Calculated properties

DFT-PBE gives the scandium yttrium aluminum nitride Sc4YAlN6 (space group C2, monoclinic) (remark: doubtful) a one-third of the trace of the high-frequency dielectric tensor of 10.53.
r²SCAN+D3(BJ)-ATM gives ordered Mg0.5Zn0.5O (space group Pmc2_1, orthorhombic) (uniaxial [100] strain of +1%) a one-third of the trace of the high-frequency dielectric tensor of 3.394 and a long-wavelength index of refraction (isotropic average) of 1.842.
DFT-PBE predicts that zinc-blende BeS has a one-third of the trace of the high-frequency dielectric tensor of 5.262, a long-wavelength index of refraction (isotropic average) of 2.294 and a birefringence (ne − no) of 0.000.
DFT-PBE gives MgGeZn2O4 (space group P3m1, trigonal) a one-third of the trace of the high-frequency dielectric tensor of 5.290 and a long-wavelength index of refraction (isotropic average) of 2.300.
DFT-PBE predicts that the potassium niobium oxide KNbO3 (space group P4mm, tetragonal) has a one-third of the trace of the high-frequency dielectric tensor of 5.874, a long-wavelength index of refraction (isotropic average) of 2.424 and a birefringence (ne − no) of -0.133. When KNbO3 (Amm2) is measured, the electronic permittivity is 4.69, the refractive index is 2.3 and the size of the birefringence is 0.1478 (single crystal).
DFT-PBE gives rutile (TiO2) a one-third of the trace of the high-frequency dielectric tensor of 7.783 and a long-wavelength index of refraction (isotropic average) of 2.790. As measured, TiO2 (P42/mnm) has an electronic permittivity of 6.34 (average over crystal directions) and a refractive index of 2.72 (rutile, average).
DFT-PBE gives tetragonal WMgSr2O6 a one-third of the trace of the high-frequency dielectric tensor of 4.341, a long-wavelength index of refraction (isotropic average) of 2.083 and a birefringence (ne − no) of 0.014.
PBE+D3(BJ) predicts that Al2PCl2Br (space group P2/m, monoclinic) (under +3% shear between [001] and [010]) has a one-third of the trace of the high-frequency dielectric tensor of 3.857.
DFT-PBE predicts that rock-salt AgBr (space group Fm-3m, cubic) has a one-third of the trace of the high-frequency dielectric tensor of 5.881, a long-wavelength index of refraction (isotropic average) of 2.425 and a birefringence (ne − no) of 0.000. Experiment gives it an electronic permittivity of 4.6 and a refractive index of 2.253 (bromargyrite (halite type), at 589 nm).
DFT (LDA) predicts that the gallium nitride GaN (space group P6_3/mmc, hexagonal) has a one-third of the trace of the high-frequency dielectric tensor of 8.572. Experimentally, GaN (P63mc) has an electronic permittivity of 5.47.
DFT-PBEsol predicts that ZrPdSn (space group F-43m) (remark: doubtful) has a one-third of the trace of the high-frequency dielectric tensor of 19.91 and a long-wavelength index of refraction (isotropic average) of 4.462.
DFT-PBEsol gives rock-salt SrS (space group Fm-3m) a one-third of the trace of the high-frequency dielectric tensor of 4.869, a long-wavelength index of refraction (isotropic average) of 2.207 and a birefringence (ne − no) of 0.000. Experiment gives SrS (Fm-3m) an electronic permittivity of 4.4 (rock-salt) and a refractive index of 2.107 (at 589 nm, tabulated sodium D-line value).